First-principles data

Compound, Space group, System, experiment, Method, Result
Sr₂MnOF₆, "Cc, no. 9", -, -, PBE+U, lattice parameter a 11.03 Å; b 8.916 Å; cell parameter along the c axis 6.848 Å; β angle of the conventional unit cell 125.9 degrees
Fe2Co21B6, Fm-3m, -, -, GGA-PBE, formation energy from the elements -0.17 eV per atom
FeCoNi₂, "Pmm2, no. 25", -, -, GGA-PBEsol, distance from Co to its farthest first-shell neighbor 2.471 Å
LaAuAl₃, "I4mm, no. 107", at 3 GPa, -, GGA-PBEsol, relative volume change -2.982 %
Cu₂FeTiSe₄, "I-42m, no. 121", -, -, SevenNet-l3i5 (machine-learned potential), formation energy from the elements -0.41 eV per atom
Si2CGe, P3m1, -, -, GGA-PBE, softest optical mode frequency at q = 0 (negative if unstable) 102.8 cm^-1
Mg₃Zn₅O₈, "P3m1, no. 156", -, -, GGA-PBEsol, atomic volume 11.9 Å³/atom
HfSn3S7Se, Pm, +2% uniaxial strain along [100], -, PBE+D3(BJ), E_strain 2.834 meV/atom; uniaxial tensile stress (negative in compression) 2.022 GPa
P2O3, Fd-3m, -, P2O3 (P21/m): volume 16.60 Å³/atom (diffraction), DFT-LDA, atomic volume 15.2 Å³/atom
AgNi3F7, Imma, -, -, PBE+U, atomic volume 12.4 Å³/atom
WVO4, I-4m2, -, -, PET-OMat-S (machine-learned potential), atomic volume 12.7 Å³/atom
TiTaC₂, "P4/mmm, no. 123", -, -, SCAN, density of states within about 0.2 eV of the Fermi energy 0.283 states/eV per atom; mean Fermi velocity ⟨vF⟩ 7.172 10⁵ m/s